crystal, space group, experimental value, theory, result
orthorhombic Ta3S2, Aem2, volume 18.05 Å³/atom (diffraction), r2SCAN meta-GGA, average volume per atom 18.3 Å³ per atom
orthorhombic MgB2C2, Cmce, -, r2SCAN meta-GGA, crystal density 2.45 g cm⁻³; energy relative to competing phases -111 meV per atom; cohesive energy 6.08 eV per atom